Ni3Sn4 in C2/m / PBEsol / density of states within about 0.2 eV of the Fermi level: 0.413 states/eV per atom
KBi2 in Fd-3m, substitutional Ge on the Bi site, 1 in 16 / r²SCAN / lattice constant a: 9.462 Å / mean distance from the doped site to its 6 nearest neighbours: 3.252 Å / change in volume per atom: -0.998 %
ScAlO3 in R3c, neutral O vacancy, 70-atom cell / r²SCAN / computed widest gap near the Fermi level: 2.910 eV / computed gap between filled and empty levels: 2.217 eV
ordered Hf0.5Zr0.5 in P-6m2 / PET-OMat-S (machine-learned potential) / formation energy: 0.00 eV/atom
TiSn2Se6 in C2/m, 2D form, 2 layers / LDA / density of states within about 0.2 eV of the Fermi level: 0.271 states/eV per atom
(010)-oriented Li2HfO3 surface in C2/c, 13.4 Å film / rSCAN (remark: doubtful: it includes the strain energy of another functional's geometry) / surface energy: 2.83 J/m2
GaTaTe4 in P2/m, sheet, 3 layers / PBE+rVV10L / computed band gap: 0.00 eV
(110)-oriented SrCu2N2 surface in P2/m, 5.0 Å film / PBEsol / mean distance to the nearest neighbour: 1.977 Å / distance between the film's outermost nuclei: 3.307 Å / shortest distance between two atoms: 1.820 Å
PbGa2O4 in Ama2 / LDA / volume: 14.5 Å³/atom [experiment: volume 15.07 Å³/atom (diffraction)]
(11-20)-oriented Si3CGe2 surface in P3m1, 5.4 Å film / PET-OMat-S (machine-learned potential) / surface energy: 0.69 J/m2
HfTe2 in P-3m1, neutral Hf vacancy, 27-atom cell / LDA / density of states within about 0.4 eV of the Fermi level: 0.391 states/eV per atom
rock-salt BaO in Fm-3m / RPBE / formation energy: -2.33 eV/atom [experiment: formation enthalpy -133.5 kcal/mol (298 K)]
θ-CuGa2 in P4/mmm, neutral Cu vacancy, 24-atom cell / r²SCAN / density of states within about 0.4 eV of the Fermi level: 0.278 states/eV per atom
black As, 2D form, 5 layers / r²SCAN+D4 / electron affinity: 4.22 eV
InAlNSb in P3m1, (11-20) surface, 5.8 Å film / PBEsol (remark: doubtful) / density of states within about 0.2 eV of the Fermi level: 0.101 states/eV per atom
Ge7C in P-43m, substitutional N on the C site, 1 in 4 / PBE / substitution energy: -0.14 eV
(101)-oriented NiIn2 surface in I4/mcm, 4.2 Å film / PBE / mean distance to the nearest neighbour: 2.637 Å / distance between the film's outermost nuclei: 2.445 Å / shortest distance between two atoms: 2.557 Å
SiSn in P3m1 / PBEsol / lattice constant a: 4.206 Å / lattice constant c: 21.01 Å
PbTa2SiC2Ge2 in P2 / PBE / volume: 19.3 Å³/atom
tetragonal PbTiO3 in P4mm, Bi substituting for Pb, 12.5% Bi / HSEsol (remark: doubtful: the moment doesn't fit the electron count, so bands are partly filled on this k-mesh) / computed widest gap near the Fermi level: 2.631 eV / computed gap between filled and empty levels: 0.000 eV / net spin moment of the cell: 0.511 μB / largest spin moment on one atom: 0.113 μB
Mo4TeSeS6, 2D form / LDA (remark: doubtful: it includes the strain energy of another functional's geometry) / energy of mixing from Mo2SeS3 and Mo2TeS3 as such sheets: 1.421 meV/atom
Fe2AsCl in P4mm, 2D form, 3 layers / PBE+D3(BJ) / magnetic moment: 1.18 μB/atom
Hg2ZnSSe2 in Cm / SevenNet-l3i5 (machine-learned potential) / formation energy: -0.36 eV/atom
M'-type YTaO4, substitutional Hf on the Y site, 25% Hf / PBE / computed widest gap near the Fermi level: 3.446 eV / computed gap between filled and empty levels: 0.107 eV [experiment: YTaO4 (P2/c): optical gap 5.1 eV (at an unstated temperature, from absorption and luminescence, on a powder)]